Calculations on LiMg₃HgAuAl₂O₈ in P2/m with HSE06 yield a theoretical minimum direct band gap of 1.73 eV and a theoretical Eg (with SOC) of 1.49 eV.
Calculations on AcTe3 in Cmcm with r²SCAN+rVV10 yield a volume of 34 A^3/atom.
With HSE06, we obtain for CsRbCdSiSe₄ in I222 a theoretical minimum direct band gap of 3.32 eV.
Calculations on LuB4 in P4/mbm with r2SCAN yield a bulk resistivity at room temperature of 21 μΩ cm.
With r²SCAN, from the Fermi surface, we obtain for Rh2Sb in Pnma a mean intraband plasma frequency of 2.45 eV.
With r²SCAN, with independent particles, we obtain for the Y-Rh-Cu compound Y₂Rh₃Cu in R3̄m (gap: HSE06) a thickness needed to block 193 nm light to OD 3 of 53 nm, a Re(ñ) of the film at 193 nm of 1.16 and an extinction coefficient k of the film at 193 nm of 2.10.
Calculations on the scandium vanadium carbide ScVC₂ in Pnma with r2SCAN yield a theoretical band gap Eg of 0.0 eV.
With Boltzmann equation in the hybrid HSE06, we obtain for the calcium vanadium oxide CaV₂O₅ in Pmmn (remark: without scattering by spins) a κL,max/κL,min (HSE06, 300 K) of 1.9, a phonon thermal conductivity κph at room temperature in the direction of poorest heat conduction, calculated with HSE06 of 3.61 W m-1 K-1 and an average κL at room temperature (HSE06, BTE) of 5.49 W m-1 K-1.
Calculations on TlBa2NbO6 in R-3m with HSE06 yield a ΔEf of -2.3 eV/atom.
In experiments on FeSe2 (Pnnm), the formation enthalpy is -109 kJ/mol (give or take 0.052, at 298 K). Calculations on pyrite iron diselenide with LDA yield a ΔEf of -0.5 eV/atom.
Calculations on LiGaP₂S₆ in R3 with r2SCAN yield a K0 of 22 GPa.
Calculations on the lithium aluminum arsenide LiAlAs₂ in P4̄2₁m with r²SCANh yield a ΔEf of -0.6 eV/atom.
Calculations on beryllium orthovanadate in C2 with r2SCAN yield a K0 of 123 GPa.
Calculations on the indium aluminum arsenide InAl₃As₄ in R3m with r²SCAN+rVV10 yield a total magnetic moment per atom of 0.0 μ_B/atom.
With r²SCAN+U, we obtain for the niobium vanadium oxide Nb₇V₂O₁₀ in P4/mmm a ΔEf of -2.3 eV/atom.
Calculations on the copper beryllium cobalt oxide CuBe₂CoO₄ in R3m with r²SCAN+U yield a volume of 8 A^3/atom.